Calculated properties

## PtAs2 in Pa-3
DFT-r2SCAN results
E_above_hull: 0.0 meV/atom
cohesion energy: 4.40 eV atom⁻¹
volumetric mass density: 10.56 g/cm³
spin-orbit-corrected formation energy per atom: -0.587 eV atom⁻¹
experiment: density = 10.6 g/cm³ (sperrylite, printed as specific gravity), formation enthalpy = -175.7 kJ/mol (powder, 298 K, torsion effusion decomposition pressures)

## Pu₃ZnTl₂O₁₂ in C2/m, No. 12
DFT-r2SCAN results
energy separation to the next valence band of the same spin: 0.39 eV

## Hg₂Rb₃Cl₇ in I4/mmm, No. 139
r²SCAN+rVV10 shifted to the HSE06 gap results
RI at 589 nm (polarization ⊥ c): 1.92
n_c(589 nm): 1.90

## Bi₂SnGa in P4/mmm, No. 123
r²SCAN+rVV10 results
band center ε_5p − E_F of occupied Sn states: -3.29 eV
bismuth 6s occupation number per atom: 1.9
band center ε_6s − E_F of occupied Bi states: -10.79 eV
bismuth 6p occupation number per atom: 3.0
band center ε_6p − E_F of occupied Bi states: -3.02 eV

## Pd₃Li₄Si in R32, No. 155
DFT-r2SCAN results
resistivity–mean free path product along the worst axis: 22.6 ×10⁻¹⁶ Ω m²

## YbC₆ in P6₃/mmc, No. 194
DFT-r2SCAN results
G-modulus: 117 GPa
elastic modulus (E): 289 GPa
Poisson's ratio (μ): 0.23
volumetric mass density: 5.70 g/cm³
bulk modulus (K): 129 GPa
A_U: 12

## Au₃Y in P6₃/mmc, No. 194
DFT-r2SCAN results
density of electronic states at ε_F: 0.36 per eV per atom

## CuEr₂Ge₄O₁₂ in P1̄, No. 2
DFT-r2SCAN results
C24: -19.6 GPa
C25: -9.3 GPa
C26: -3.9 GPa
C34: -27.0 GPa
C35: -12.2 GPa
C36: -40.1 GPa